Computed values

Within vdW-DF2, m-HfO$_2$ (pressurized to 6 GPa) is found to have a mean atomic volume of 11.9 Å³/atom. In the lab, HfO2 (P21/c) at ambient pressure shows a volume of 11.53 Å³/atom (diffraction). Within DFT-HSE06, LaRu2GeP (I4mm) (-1% biaxial strain in the (001) plane) is found to have a mean atomic volume of 17.4 Å³/atom.